PET-OMAD-S (machine-learned potential) gives tetragonal Sr$_2$PdGa$_{10}$ (I4/mmm) a volume per atom of 19.7 Å³ per atom. DFT-r2SCAN predicts that tetragonal TiPt$_6$Zn (P4/mmm) has a volume per atom of 14.9 Å³ per atom. DFT-r2SCAN predicts that tetragonal Pt$_3$Si (I4/mcm) has a volume per atom of 14.7 Å³ per atom. EAM (force field) gives tetragonal FePt$_4$Ni$_3$ (I4/mmm) a volume per atom of 12.7 Å³ per atom. DFT-PBEsol predicts that BaGdS2 (C2/m) has a volume per atom of 25.5 Å³ per atom. r2SCAN+rVV10 predicts that Nb2Co (I4/mcm) has a volume per atom of 15.3 Å³ per atom. PET-OMat-S (machine-learned potential) gives monoclinic Ca$_2$MnFe$_3$C$_4$ (C2) a volume per atom of 11.3 Å³ per atom. PET-MAD-S 1.6 (machine-learned potential) predicts that monoclinic AgBi$_2$Se$_3$Cl (P2$_1$/m) has a volume per atom of 26.1 Å³ per atom. When AgBi2Se3Cl (P21/m) is measured, the volume is 25.25 Å³/atom (diffraction). DFT-PBEsol gives trigonal AlSiO$_3$ (P$\bar{3}$1m) a volume per atom of 11.4 Å³ per atom. DFT-PBEsol gives BaLaF5 (P4/mmm) a volume per atom of 15.1 Å³ per atom. DFT-r2SCAN predicts that monoclinic TiCoNi$_4$Al$_4$ (Cm) has a volume per atom of 12.0 Å³ per atom. PET-OMAD-S+D3(BJ) (machine-learned potential) predicts that In2Al5GaTe2Se2S4 (Cm) has a volume per atom of 23.8 Å³ per atom.